Computed values

crystal	space group	system	method	result	measured
Hf6C	P-31m	-	r²SCAN	cell volume per atom 20.2 Å3/atom	-
Ti7Sn4	C2/m	-	r2SCAN+rVV10	bulk modulus 106 GPa	-
PrYMg6	R-3m	-	r²SCAN	enthalpy of formation -0.12 eV per atom	-
AgTe5	Cmcm	(001) face	r2SCAN+rVV10	surface energy γ 0.28 J m-2	-
bismuth tantalate	P-1	-	r2SCAN+rVV10	computed E_gap 3.29 eV	band gap = 2.77 eV (powder, UV-visible diffuse reflectance)
MgNi2O3	Immm	-	r2SCAN+U	maximum local moment m_max 1.67 Bohr magnetons; net magnetization 0.00 T; energy advantage of parallel spin alignment over the best alternative arrangement -79 meV per magnetic atom	-
ordered V3Sb0.2P12.8	C2	-	r²SCAN	net magnetization 0.00 μB per atom	-
Nb2Tc	I4/mmm	-	r²SCAN	elastic shear modulus 100 GPa; Young's modulus of elasticity 261 GPa	-
GdCuSb2	P4/nmm	-	r2SCAN+rVV10	computed E_gap 0.00 eV	-
Sc3VO6	R-3	-	HSE06	computed E_g^dir 2.90 eV	-
ZnCr2O4	Fd-3m	-	r2SCAN+U	elastic shear modulus 79 GPa; Young's modulus of elasticity 209 GPa	-
Zr2TiSnO8	P2	-	the study of doping limits (r2SCAN, against HSE06's band edges)	E_CBM − E_pin for n-type doping 0.32 eV	-